Computed values

formula & space group & case & theory & calculated E$_{g}$^dir [eV] & experiment \\
\hline
alpha-selenium(IV) oxide & - & under +2.25% shear between [110] and [001] & evGW0@PBEsol & 5.889 & - \\
monoclinic ScGaLi$_{2}$O$_{4}$ & P2/m, monoclinic & - & GGA-PBEsol & 3.888 & - \\
chalcopyrite MgSiAs2 & I-42d & - & HSE & 1.841 & optical gap 1.83 eV (at an unstated temperature) \\
hexagonal ZnSnO$_{2}$ & P6$_{3}$mc, hexagonal & - & HSE & 1.875 & - \\
cubic Sc$_{4}$CaSrO$_{8}$ & F$\bar{4}$3m, cubic & +2.25% biaxial (110) strain at constant perpendicular cell length & r2SCANh & 5.325 & - \\
trigonal Zr$_{2}$HfBa$_{3}$O$_{9}$ & P$\bar{3}$m1, trigonal & - & GGA-PBEsol & 3.442 & - \\
tetragonal Pb$_{4}$S$_{3}$Se & P4/mmm, tetragonal & - & HSE & 0.780 & - \\
rhombohedral SbAlF$_{6}$ & R$\bar{3}$, rhombohedral & - & HISS & 6.692 & - \\
stannite Cu2ZnSiTe4 & I-42m & - & LMBJ & 0.791 & band gap 1.47 eV (stannite, 300 K, direct) \\
hexagonal Sc$_{3}$LuN$_{4}$ & P$\bar{6}$m2, hexagonal & - & B3PW91 & 2.504 & - \\
LaAlSe2 & P21/m & - & HSE12 & 1.889 & - \\
rhombohedral WSTe & R3m, rhombohedral & +2% (0001) biaxial strain & HISS & 1.803 & - \\
trigonal magnesium metaphosphate & P$\bar{3}$1m, trigonal & - & DFT-LDA & 6.343 & - \\
orthorhombic Mg$_{5}$SSe$_{4}$ & Immm, orthorhombic & uniaxial strain ε = +2.4% along [010] & GGA-PBEsol & 1.878 & - \\
La2Zr2O5Te2 & I4/mmm & at 6 GPa & TPSS & 0.656 & - \\
cubic NbAlPb$_{2}$O$_{6}$ & Fm$\bar{3}$m, cubic & in the Ba$_{2}$AlNbO$_{6}$ lattice & r²SCAN & 3.198 & - \\